Formula	Space group	System	Theory	Remark	Result	measured
BaHf5Sn3	Pbcm	-	r²SCAN	-	energy of formation -0.34 eV per atom	-
K$_3$TiMn$_2$As$_3$S	Cm, no. 8	-	r2SCAN+rVV10	-	energy of formation -0.78 eV per atom	-
NbCrP$_3$	Cm, no. 8	-	r2SCAN+rVV10	-	energy of formation -0.56 eV per atom	-
Ni$_2$TeS$_2$	P$\bar{3}$, no. 147	-	r2SCAN+rVV10	-	energy of formation -0.38 eV per atom	-
MnCoB$_3$	Cmcm, no. 63	-	r²SCAN	-	energy of formation -0.29 eV per atom	-
Au$_3$HSe$_2$O$_8$	P$\bar{1}$, no. 2	-	r²SCAN	-	net moment 0.00 μB per atom	-
CuGa3O5	P21	-	a learned potential, on a structure that the potential relaxed and DFT didn't	-	volume by a learned potential, on a structure that it relaxed and DFT didn't 10.73 Å³ per atom; formation energy by a learned potential, on a structure that it relaxed and DFT didn't -1.953 eV per atom; energy above rivals by a learned potential, on a structure that it relaxed and DFT didn't 49 meV per atom	-
Y$_2$CuO$_4$	Cmce, no. 64	-	r2SCAN+U, by a search for non-collinear orders	-	net moment with spins free to turn 0.00 μB per formula unit	-
Li$_3$WO$_5$H	P$\bar{1}$, no. 2	-	a learned potential, on a structure that the potential relaxed and DFT didn't	-	volume by a learned potential, on a structure that it relaxed and DFT didn't 8.98 Å³ per atom; formation energy by a learned potential, on a structure that it relaxed and DFT didn't -2.200 eV per atom; energy above rivals by a learned potential, on a structure that it relaxed and DFT didn't 20 meV per atom	-
Cr$_3$Pt$_4$Ga	Cmmm, no. 65	-	r²SCAN	-	largest atomic moment 3.22 μB; magnetisation 0.00 T; size of the spin polarisation at Fermi level 0.00 %; lead of parallel spins over the best other order -330 meV per magnetic atom	-
MgNH	P-3m1	no spin	r²SCAN	-	volume 11.4 Å³ per atom	MgNH (P6/m): volume 11.87 Å³/atom (300 K, diffraction)
MnHfN	P2$_1$/m, no. 11	-	r²SCAN	-	density 10.92 g/cm³; energy above competing phases 62 meV/atom; cohesive energy 6.01 eV/atom; states at Fermi level 0.33 per eV per atom	-
Hf$_4$Zr$_3$GeO$_{16}$	I$\bar{4}$m2, no. 119	-	HSE06	-	net moment 0.00 μB per atom	-
Be$_6$P$_3$N	P1, no. 1	-	HSE06	-	theoretical least direct gap 1.59 eV	-
Zn$_3$TeSe$_2$O$_4$	P2$_1$, no. 4	-	r2SCAN+rVV10	-	volume 17.9 Å³ per atom	-
MgCdZnO3	P21	-	r²SCAN	-	energy of formation -1.90 eV per atom	-
Li$_2$GeIrO$_6$	P222$_1$, no. 17	-	r²SCAN	-	theoretical band gap 0.71 eV	-
Co2CrSi	Fm-3m	j: 0.5, double counting: fixed, bands: pbesol, kelvin: 600	PBEsol+DMFT at 600 K with J = 0.5 eV and a fixed double counting	-	magnetic ions' share of the states at the poorer edge of the gap by DMFT, taken as 0 if there is no gap or a wide band sets it 0.00 %	-
Hf$_5$C$_2$	Cm, no. 8	-	r²SCAN	-	volume 17.1 Å³ per atom	-
Be$_2$SiC$_2$	P6$_3$mc, no. 186	-	r2SCANh	-	net moment 0.00 μB per atom	-
HfNi$_2$N	P2/c, no. 13	-	r²SCAN	the magnetic order is undecided	net moment 0.27 μB per atom	-
HoCoFeCl$_7$	C2/m, no. 12	-	r2SCAN+U+rVV10	4f levels left out	theoretical least direct gap 2.39 eV	-
NbSeO$_4$	Cmm2, no. 35	-	r2SCAN+rVV10	-	net moment 0.00 μB per atom	-
Y$_4$Cu$_2$MnFeO$_{10}$	Pm, no. 6	-	r2SCAN+U	-	largest atomic moment 3.86 μB; magnetisation 0.00 T; lead of parallel spins over the best other order -90 meV per magnetic atom	-
CdPbAs8	P-1	(10-1) surface	r2SCAN+rVV10	-	work function 4.85 eV	-
Y$_2$CuHfO$_6$	P4/mmm, no. 123	-	r²SCAN	the magnetic order is undecided	largest atomic moment 0.31 μB; magnetisation 0.08 T; size of the spin polarisation at Fermi level 87 %; lead of parallel spins over the best other order 4 meV per magnetic atom	-
Sr$_5$Ru$_3$	I4/mcm, no. 140	-	r²SCAN	-	density 5.00 g/cm³; cohesive energy 3.06 eV/atom; states at Fermi level 0.98 per eV per atom	-
(101) LiSn$_2$N$_3$ surface	Cmc2$_1$, no. 36	-	r²SCAN	may be polar	surface energy 1.74 J/m²	-
Ti$_3$SiO$_6$	P$\bar{1}$, no. 2	-	r2SCAN+U	-	volume 10.9 Å³ per atom	-
WMo$_2$O$_7$	P2$_1$, no. 4	-	r2SCAN+rVV10	-	density 7.08 g/cm³; energy above competing phases 10 meV/atom; cohesive energy 6.25 eV/atom; states at Fermi level 0.11 per eV per atom	-
Co2RhPd2	I4/mmm	-	r²SCAN	-	energy of formation 0.00 eV per atom	-
B$_5$C$_{36}$N$_5$	P1, no. 1	-	HSE06	-	theoretical band gap 0.52 eV	-